Computed values

monoclinic Pb2MnVO6 [Cm] by r2SCAN+U+rVV10 -> max. atomic moment 3.24 Bohr magnetons, Js 0.00 T, energy by which FM order is favored over the best competing order -2 meV per magnetic atom
Pb5CuF12 [C2/m] by r2SCAN -> formation energy per atom -2.43 eV per atom
hexagonal sodium peroxide [P-62m] by HSE06 -> theoretical Eg 3.99 eV
cubic HgSiO2 [Fd-3m] by a Pourbaix diagram (r2SCAN, with tabulated energies of ions and oxides) -> highest atomic fraction in aqueous or gaseous species (excluding O and H atoms) at pH 1 over the potential range −0.7 to 0.7 V 100 %, volume of O-bearing solid corrosion products normalised to the parent volume where the parent is least stable in the −0.7 to 0.7 V window at pH 1 0.0, max. ΔG_pbx (pH 1, −0.7 to 0.7 V) 0.50 eV per atom